First-principles data

hybrid DFT (HSE06) run on CoHfO3 (space group R-3) finished: largest spin moment on one atom = 2.633 μB
MACE-MPA-0 (machine-learned potential) run on wurtzite BP (space group P6_3mc) finished: lowest optical phonon at the zone centre (negative if imaginary) = 193.5 cm⁻¹
DFT (PBEsol) run on LiYAgP2 (space group Pmmm), -2% uniaxial strain along [010] finished: volume = 16.6 Å³ per atom
DFT (r2SCAN) run on zinc-blende AlN finished: shear modulus (Hill average) = 134.6 GPa, Young's modulus (Hill average) = 333.1 GPa, elastic constant C11 = 310.2 GPa, elastic constant C12 = 161.8 GPa, elastic constant C44 = 200.5 GPa [measured: AlN (P63mc): shear modulus = 131 GPa (ceramic, average over several tests, plate impact tests); AlN (hexagonal, P63mc): Young's modulus = 330 GPa]
HSE03 run on LiHNb2O6 (space group R3) finished: calculated smallest direct gap = 4.459 eV
revPBE run on Sr2TiPbO6 (space group P4/mmm) finished: calculated smallest direct gap = 0.888 eV
DFT (r2SCAN) run on Sr3Hf2ZrO9 (space group P4/mmm), -3% biaxial strain in the (001) plane finished: lattice constant a = 3.997 Å, lattice constant c = 12.54 Å, density = 7.087 g/cm³, mean distance to the nearest neighbour = 2.180 Å, shortest distance from Hf to its first shell of neighbours = 1.998 Å, longest distance from Hf to its first shell of neighbours = 2.079 Å
DFT (r2SCAN) run on GaAl5P3As3 (space group P3m1) finished: lowest optical phonon at the zone centre (negative if imaginary) = 52.08 cm⁻¹, mean electronic relative permittivity = 8.144, long-wavelength refractive index (mean over directions) = 2.854
DFT (PBEsol) run on In2CO (space group P-6m2) finished: lowest optical phonon at the zone centre (negative if imaginary) = 104.4 cm⁻¹
TPSS run on InGaN2 (space group R3m) finished: volume = 13.8 Å³ per atom
PET-OMAD-S+D3(BJ) (machine-learned potential) run on YSc2N3 (space group C2/m), C2/m order with 44% unlike pairs finished: volume = 11.9 Å³ per atom
rev-vdW-DF2 run on B6N5As (space group R32), at 4.5 GPa finished: mean electron mass = 0.62 electron masses
PW91 run on Na3As (space group P6_3/mmc) (remark: without LO-TO splitting) finished: top optical phonon = 204 cm⁻¹
rVV10 run on 1T-TiSSe (space group P3m1) finished: density of states at the Fermi level = 0.209 states/eV per atom, mean Fermi velocity = 2.895 10⁵ m/s
PBE+U run on Ag2CoCrO4 (space group C2/m) finished: energy of formation = -1.22 eV per atom
PET-OMAD-S (machine-learned potential) run on Cs4HgP2 (space group R-3m) finished: bulk modulus = 15 GPa
PBE+D3(BJ) run on InGa3Se2S2 (space group P3m1) finished: lattice constant a = 3.750 Å, lattice constant c = 15.91 Å, density = 4.681 g/cm³, mean distance to the nearest neighbour = 2.456 Å, shortest distance from In to its first shell of neighbours = 2.505 Å, longest distance from In to its first shell of neighbours = 2.622 Å
DFT (PBE) run on SiWO5 (space group I4mm) finished: volume = 15.0 Å³ per atom
PBEsol+D3(BJ) run on In2CTe (space group R3m), -1% biaxial strain in the (0001) plane finished: density of states within about 0.2 eV of the Fermi level = 0.022 states/eV per atom
DFT (PBE) run on CoNiSi4 (space group C2/m), +2.25% shear strain between [010] and [001] finished: density of states within about 0.4 eV of the Fermi level = 0.202 states/eV per atom, energy relative to the unstrained cell = 1.710 meV/atom, shear stress = 1.821 GPa
DFT (PBEsol) run on Sr2SnTiO6 (space group Pmm2) finished: calculated smallest direct gap = 2.816 eV
LDA (VWN) run on NaAgBr2 (space group P3m1) finished: calculated band gap = 1.45 eV
AM05 run on CrNbN2 (space group P4/mmm) finished: net moment = 0.57 μB per atom
DFT (r2SCAN) run on PbSnO3 (space group P4mm) finished: calculated band gap = 1.72 eV [measured: PbSnO3 (Fd-3m): band gap = 2.8 eV (powder, UV-vis diffuse reflectance)]
PET-MAD-S 1.6+D3(BJ) (machine-learned potential) run on Cs2PbCdCl6 (space group P4/mmm), -0.5% biaxial strain in the (001) plane finished: volume = 32.1 Å³ per atom
DFT (PBE) run on Ru2PbSi (space group P2_1) (remark: doubtful: it includes the strain energy of another functional's geometry) finished: energy of formation = 0.18 eV per atom
r²SCAN+rVV10 run on ZnSnS2 (space group P4/nmm), at 2 GPa finished: lattice constant a = 4.783 Å, lattice constant c = 7.872 Å, density = 4.578 g/cm³, mean distance to the nearest neighbour = 2.529 Å
DFT (PBE) run on MoSe2, nanosheet, +2.4% uniaxial strain in its plane, at right angles to a shortest lattice vector, other dimensions held finished: ionization potential = 5.37 eV
DFT (PBE) run on Y8Co5C12 (space group C2/m) finished: lattice constant a = 27.22 Å, lattice constant b = 3.580 Å, lattice constant c = 7.213 Å, β of the conventional cell = 91.80 °
SCAN run on PtMn (space group P4/mmm) finished: net moment = 0.00 μB per atom
PET-OMat-S (machine-learned potential) run on InB5N3P3 (space group P-6m2) (remark: doubtful: it includes the strain energy of another functional's geometry) finished: energy of formation = 0.52 eV per atom
DFT (PBE) run on Ta4C3Si (space group P63/mmc) finished: density of states within about 0.4 eV of the Fermi level = 0.366 states/eV per atom